compound  space group  case  method  remark  result  experiment
tetragonal Cd3Hg2SeS4(101)  #119  -  r2SCAN+rVV10  -  γ_surf 0.53 J/m2  -
monoclinic Au14Zr32C16PS  #11  -  DFT-r2SCAN  -  cell volume per atom 16.8 Å³ per atom  -
cubic Co-Pt-Al compound CoPt3Al4  #229  -  DFT-r2SCAN  -  magnetization M 0.20 Bohr magnetons per atom  -
monoclinic CuCsSiS3  #14  -  r2SCAN+rVV10  -  mass per unit volume 3.33 g/cc; decomposition energy ΔEd (compound minus competing phases) 46 meV per atom; energy of cohesion 4.08 eV/atom  -
orthorhombic titanium molybdenum carbide (Ti3MoC4)  #65  -  DFT-r2SCAN  -  cell volume per atom 10.1 Å³ per atom  -
tetragonal PrB2C2(112)  #127  -  DFT-r2SCAN  -  WF 2.38 eV  -
tetragonal lead ruthenium oxide (Pb3Ru3O10)  #119  -  DFT-r2SCAN  -  mass per unit volume 8.76 g/cc; decomposition energy ΔEd (compound minus competing phases) -1 meV per atom; energy of cohesion 4.73 eV/atom; total DOS at the Fermi energy 0.28 per eV per atom  -
tetragonal aluminum telluride (Al2Te3)  #122  (001) surface plane  DFT-r2SCAN  -  ionisation potential from a semi-local functional 5.80 eV; depth of the conduction band minimum below the vacuum level in semilocal DFT 3.10 eV  -
SrGeO3  Pm-3m  -  DFT-r2SCAN  -  E_f -2.44 eV/atom  -
orthorhombic YSmRbCsS4  #51  -  DFT-r2SCAN  4f moments left out  magnetization M 0.00 Bohr magnetons per atom  -
IrOsSbTeS2  P21  no spin  r2SCAN+rVV10  -  calculated min. direct gap 0.97 eV  -
rhombohedral hafnium titanium boride (HfTi2B6)  #166  -  DFT-r2SCAN  -  G 258 GPa; elastic modulus (E) 581 GPa  -
hexagonal molybdenum carbide (Mo4C3)  #194  spin-restricted  DFT-r2SCAN  -  mass per unit volume 8.85 g/cc; energy of cohesion 6.54 eV/atom; total DOS at the Fermi energy 0.34 per eV per atom  -
tetragonal Nb-Au compound Nb3Au  #129  -  DFT-r2SCAN  -  magnetization M 0.00 Bohr magnetons per atom  -
tetragonal Ti-Ag compound Ti5Ag4  #129  -  DFT-r2SCAN  -  E_f -0.05 eV/atom  -
orthorhombic Na2Si2O5  #39  -  DFT-r2SCAN  -  magnetization M 0.00 Bohr magnetons per atom  -
rhombohedral Zr5Hf2B4N4(01-18)  #166  -  DFT-PBEsol  -  WF 3.35 eV  -
WCrNi2P4  Pmmn  -  DFT-r2SCAN  -  magnetization M 0.00 Bohr magnetons per atom  -
trigonal Hf13Lu3AsTe31  #156  -  DFT-r2SCAN  -  cell volume per atom 32.2 Å³ per atom  -
tetragonal lithium titanium oxide (LiTiO2)  #141  (100) surface plane, slab: large  RPBE  -  RPBE adsorption energy of H -0.18 eV  -
triclinic Cd3Hg7AgGdTe4Se8  #1  -  HSEsol  -  magnetization M 0.29 Bohr magnetons per atom  -
cubic silver ruthenium oxide (Ag2Ru2O7)  #227  -  DFT-r2SCAN  -  G 87 GPa; elastic modulus (E) 223 GPa  -
orthorhombic Sm-Pd-Sn compound SmPdSn  #62  -  DFT-r2SCAN  -  cell volume per atom 22.9 Å³ per atom  volume 22.48 Å³/atom (diffraction)
rhombohedral lithium copper magnesium telluride (Li3Cu3MgTe4)  #160  -  r2SCAN+rVV10  -  E_f -0.66 eV/atom  -